First-principles data

formula; space group; system; method; remark; result; experiment
Y2CoS2Te2O14; P-1; Lu-on-Y substitution (Lu_Y), sublattice concentration 1/4; HSE12s; -; "theoretical largest energy gap near the Fermi level 5.423 eV; theoretical energy gap between occupied and unoccupied states 5.423 eV; net magnetic moment of the simulation cell (spin only) 6 Bohr magnetons; highest spin magnetic moment among all atomic sites 2.742 Bohr magnetons"; -
antiperovskite K3OBr; -; -; PBE0; -; "theoretical largest energy gap near the Fermi level 2.847 eV; theoretical energy gap between occupied and unoccupied states 2.847 eV"; -
Ag2CrGaF8; Cmmm; -; r2SCAN+rVV10; -; "theoretical largest energy gap near the Fermi level 2.319 eV; theoretical energy gap between occupied and unoccupied states 2.319 eV"; -
Mg3Cd2Zn3S8; Pm; Sb-on-Mg substitution (Sb_Mg) (site 3 of 3), sublattice concentration 1/6; DFT (r2SCAN); -; "theoretical largest energy gap near the Fermi level 0.745 eV; theoretical energy gap between occupied and unoccupied states 0.051 eV"; -
anatase TiO2; I41/amd; H substituting for O, 2.78% H; TM; -; "theoretical largest energy gap near the Fermi level 2.387 eV; theoretical energy gap between occupied and unoccupied states 0.000 eV"; undoped TiO2 (anatase, I41/amd): band gap 3.23 eV
Al6Ge5; R-3c; Ag-on-Al substitution (Ag_Al), sublattice concentration 1/24; hybrid DFT (HSE06); -; "theoretical largest energy gap near the Fermi level 0.438 eV; theoretical energy gap between occupied and unoccupied states 0.000 eV"; -
LaZnPS; R-3m; neutral P vacancy (V_P), 32-atom supercell; hybrid DFT (HSE06); -; "theoretical largest energy gap near the Fermi level 1.102 eV; theoretical energy gap between occupied and unoccupied states 0.000 eV"; -
Be2CuGaTe4; I-42m; In substituting for Ga, 1 in 4; N12-SX; -; "theoretical largest energy gap near the Fermi level 1.589 eV; theoretical energy gap between occupied and unoccupied states 1.589 eV"; -
Tl2PtCl5Br; I4mm; neutral Pt vacancy, 36-atom cell; hybrid DFT (HSE06); -; "theoretical largest energy gap near the Fermi level 2.706 eV; theoretical energy gap between occupied and unoccupied states 2.706 eV"; -
SnGe5; Cm; In-on-Sn substitution (In_Sn), sublattice concentration 1/6; hybrid DFT (HSE06); -; "theoretical largest energy gap near the Fermi level 0.209 eV; theoretical energy gap between occupied and unoccupied states 0.000 eV"; -
Sn4GeS4Se6; P3m1; neutral antisite Se on the Sn sublattice (Se_Sn) (site 2 of 4), 45-atom supercell; r2SCAN+D3(BJ)-ATM; -; "theoretical largest energy gap near the Fermi level 0.366 eV; theoretical energy gap between occupied and unoccupied states 0.366 eV"; -
Li2BF5; I41/amd; neutral B vacancy (V_B), 32-atom supercell; DFT (LDA); doubtful: the cell, or its vacuum, may be too small for this result; "theoretical largest energy gap near the Fermi level 6.536 eV; theoretical energy gap between occupied and unoccupied states 0.000 eV"; -
W3MoS7Te; P3m1; -; r2SCAN+D3(BJ); -; "theoretical largest energy gap near the Fermi level 0.334 eV; theoretical energy gap between occupied and unoccupied states 0.334 eV"; -
Be2CdHgTe4; I-4; -; hybrid DFT (HSE06); -; "theoretical largest energy gap near the Fermi level 2.029 eV; theoretical energy gap between occupied and unoccupied states 2.029 eV"; -
Zr2N2O; I4/mmm; -; HISS; -; "theoretical largest energy gap near the Fermi level 3.329 eV; theoretical energy gap between occupied and unoccupied states 3.329 eV"; -
AgNCO; Cmcm; -; DD-RSH-CAM; -; "theoretical largest energy gap near the Fermi level 4.600 eV; theoretical energy gap between occupied and unoccupied states 4.600 eV"; optical gap 4.0 eV (optical)
NaScBi2O6; R3; -; hybrid DFT (HSE06); -; "theoretical largest energy gap near the Fermi level 1.923 eV; theoretical energy gap between occupied and unoccupied states 1.923 eV"; -
Be2Sn2PAs3; C2; Pb-on-Sn substitution (Pb_Sn), dopant: Pb, 25%; HISS; -; "theoretical largest energy gap near the Fermi level 1.119 eV; theoretical energy gap between occupied and unoccupied states 1.119 eV"; -
LiLaC2O6; C2/c; Cl-on-O substitution (Cl_O) (site 3 of 3), sublattice concentration 1/24; hybrid DFT (HSE06); -; "theoretical largest energy gap near the Fermi level 3.301 eV; theoretical energy gap between occupied and unoccupied states 3.301 eV; net magnetic moment of the simulation cell (spin only) 1 Bohr magnetons; highest spin magnetic moment among all atomic sites 0.233 Bohr magnetons"; -
MgSn3Zn4O8; Pm; -; HSE06+D3(BJ); -; "theoretical largest energy gap near the Fermi level 2.677 eV; theoretical energy gap between occupied and unoccupied states 2.677 eV"; -
Mg2Cd3S5; R3m; Li substituting for Mg (site 1 of 2), 1 in 8; vdW-DF3-opt1; -; "theoretical largest energy gap near the Fermi level 1.612 eV; theoretical energy gap between occupied and unoccupied states 0.000 eV"; -
BaSbGaS4; P21/m; neutral S vacancy (site 3 of 3), 28-atom cell; DD-RSH-CAM; -; "theoretical largest energy gap near the Fermi level 2.977 eV; theoretical energy gap between occupied and unoccupied states 2.977 eV"; -
MoSeTe; Imm2; Bi-on-Se substitution (Bi_Se) (site 2 of 2), sublattice concentration 1/8; hybrid DFT (HSE06); -; "theoretical largest energy gap near the Fermi level 0.750 eV; theoretical energy gap between occupied and unoccupied states 0.000 eV"; -
Sr2ZnAsBi; P-1; Ca-on-Sr substitution (Ca_Sr) (3-fold site), sublattice concentration 1/12; N12-SX; -; "theoretical largest energy gap near the Fermi level 0.544 eV; theoretical energy gap between occupied and unoccupied states 0.544 eV"; -